Calculated properties

## Ta$_{5}$Ti$_{3}$ (space group Im$\bar{3}$m), on the lattice of Ta5W3
PBEsol results
lowest zone-center optical phonon frequency (negative if imaginary): 24.11 cm-1

## SO$_{3}$ (space group P2$_{1}$/c)
SCAN results
calculated bandgap: 6.03 eV

## Xe (space group P6$_{3}$/mmc), at 3 GPa
HSE06+BSE results
lowest direct exciton binding energy: 0.650 eV
energy of the first bright exciton: 6.961 eV
n at 589 nm including e–h interaction: 1.837
measured: Xe (solid, Fm-3m) at ambient pressure: exciton binding energy 1 eV (Γ(3/2) exciton series, VUV absorption exciton series), refractive index 1.49 (40 K)

## In$_{4}$AlN$_{5}$ (space group Cm)
HSE06 results
calculated lowest direct band-gap energy E$_{dir}$: 1.160 eV

## Ti$_{2}$Al$_{3}$Co$_{3}$ (space group R$\bar{3}$m), on the lattice of Ti2Al3Pt3
PBEsol results
C44: 48.44 GPa
Poisson's ratio (Voigt–Reuss–Hill average): 0.183
polycrystalline longitudinal sound velocity: 5.340 km s⁻¹
isotropic aggregate V$_{S}$: 3.326 km s⁻¹
Debye temperature derived from elastic moduli: 442.1 K

## Cu3Tl2SeS (space group R3m)
r2SCAN results
remark: without LO-TO splitting
maximum zone-center phonon frequency (no LO-TO splitting): 363 cm-1

## 1T-TaS$_{2}$ (space group P$\bar{3}$m1), -2.25% uniaxial strain along [11-20]
r2SCAN+D3(BJ) results
DOS near E$_{F}$ (about ±0.2 eV): 0.476 states/eV per atom
mean carrier speed at the Fermi energy: 5.557 10⁵ m/s
strain energy E$_{s}$: 5.316 meV per atom
uniaxial normal stress (compression negative): -3.948 GPa

## V$_{3}$Se$_{2}$Te$_{4}$ (space group P3m1), no spin
LDA results
remark: doubtful: it includes the strain energy of another functional's geometry
energy relative to the ferromagnetically initialized configuration: -34.03 meV per V atom

## Pd$_{4}$CuNiIn$_{6}$ (space group I4/mmm)
r2SCAN+rVV10 results
DOS near E$_{F}$ (about ±0.4 eV): 0.277 states/eV per atom

## Ba$_{6}$Zn$_{2}$AgIn$_{3}$ (space group Immm)
PET-OMat-S (machine-learned potential) results
B$_{0}$: 23 GPa

## Sr$_{2}$MoO$_{5}$ (space group I4mm)
AM05 results
mean atomic volume: 16.2 A^3/atom

## wurtzite MgTe (space group P63mc)
MS0 results
electron effective mass: 0.20 m₀

## CoSiPt4 (space group Cmmm)
AM05 results
remark: doubtful: it includes the strain energy of another functional's geometry
formation energy per atom: -0.35 eV atom⁻¹

## Kr (space group Fm-3m), at 2 GPa
LDA results
electron effective mass: 0.35 m₀
measured: Kr (solid, Fm-3m) at ambient pressure: electron mass 0.5 m_e (from Wannier series of methyl iodide impurity, impurity absorption spectra)

## V$_{2}$W$_{2}$Mo$_{3}$ (space group C2/m), -1.5% biaxial strain in the (001) plane
r2SCAN results
remark: doubtful: the average over energy may be far from the value at the Fermi level itself, and can even change the other way
DOS near E$_{F}$ (about ±0.2 eV): 0.485 states/eV per atom

## Pb$_{3}$HgTe$_{4}$ (space group P4/mmm), at 6 GPa
vdW-DF-cx results
mean atomic volume: 29.5 A^3/atom

## CdTiN$_{2}$ (space group Pna2$_{1}$)
PET-OMat-S (machine-learned potential) results
formation energy per atom: -0.72 eV atom⁻¹

## Ti3Ir4 (space group I4/mmm)
rMS-RPBEl results
DOS near E$_{F}$ (about ±0.2 eV): 0.959 states/eV per atom

## Rb$_{2}$PbBr$_{2}$I$_{2}$ (space group I4/mmm)
WC results
remark: without LO-TO splitting
maximum zone-center phonon frequency (no LO-TO splitting): 150 cm-1

## Ga$_{2}$Se$_{2}$Te (space group I4$_{1}$md), +1.5% biaxial strain in the (001) plane
HSE06 results
mean atomic volume: 30.0 A^3/atom
measured: unstrained Ga2Se2Te (I41md): volume 28.26 Å³/atom (diffraction)

## Mg4IrPdIn2 (space group P-6m2)
MACE-MPA-0 (machine-learned potential) results
B$_{0}$: 72 GPa

## LaSe2 (space group P4/nmm)
PBEsol results
DOS near E$_{F}$ (about ±0.2 eV): 0.178 states/eV per atom

## CrZr$_{2}$NbN$_{4}$ (space group C2/m)
MACE-MPA-0 (machine-learned potential) results
formation energy per atom: -1.18 eV atom⁻¹

## Ba2SrI6 (space group P-62m), +1.6% uniaxial strain along [11-20]
r2SCAN results
strain energy E$_{s}$: 0.699 meV per atom
uniaxial normal stress (compression negative): 0.349 GPa